| formula | space group | experiment | method | remark | total magnetic moment per atom [μB/atom] |
|---|---|---|---|---|---|
| double perovskite Tb2NiMnO6 | - | - | r2SCAN+U | 4f moments left out | 0.5 |
| alpha-BiTaO4 | - | - | DFT-r2SCAN | - | 0.0 |
| tetragonal HfSiO4 | I41/amd | - | DFT-r2SCAN | - | 0.0 |
| tetragonal YFe8Ga4 | I4/mmm | - | DFT-r2SCAN | - | 1.5 |
| GaAlO2 | R-3m | - | DFT-r2SCAN | - | 0.0 |
| CsCl-type FeCo | - | saturation moment per atom 2.42 μB (magnetization) | DFT-PBEsol | - | 2.2 |
| orthorhombic LiSrSb | Pnma | - | DFT-HSE06 | - | 0.0 |
| trigonal Pb2Bi2Po2S3 | P-3m1 | - | r2SCAN+rVV10 | - | 0.0 |
| orthorhombic FeGaAl | Pmmm | - | DFT-r2SCAN | - | 0.0 |
| tetragonal CaPtAl6 | P4/mmm | - | DFT-r2SCAN | - | 0.0 |
| monoclinic AgP2 | P21/c | - | DFT-r2SCAN | - | 0.0 |
| Hf6C5O | C2/m | - | DFT-r2SCAN | - | 0.0 |
| rhombohedral La2Au17 | R-3m | - | DFT-r2SCAN | - | 0.0 |
| rhombohedral MnCo5Al4 | R-3m | - | DFT-r2SCAN | the magnetic order is undecided | 0.0 |
| Cs2Al2O(PO4)2 | P-1 | - | DFT-HSE06 | - | 0.0 |
| orthorhombic Cs2NaSb | Cmcm | - | r2SCAN+rVV10 | - | 0.0 |
| monoclinic Ni3Zn22 | C2/m | - | DFT-r2SCAN | - | 0.0 |
| Cd2SnSe4 | Imma | - | r2SCAN+rVV10 | - | 0.0 |
| tetragonal Sr4Nb3O10 | I4/mmm | - | DFT-r2SCAN | - | 0.0 |
| NaTe | Pbcn | - | DFT-HSE06 | - | 0.0 |
| rhombohedral Cr3Mn3Ni16Si7 | R3m | - | DFT-r2SCAN | - | 0.3 |
| BaBe2P2 | I4/mmm | - | LAK | - | 0.0 |
| BaHgS2 | Pmc21 | - | DFT-r2SCAN | - | 0.0 |
| orthorhombic Y2MnS4 | Cmc21 | - | DFT-r2SCAN | - | 0.0 |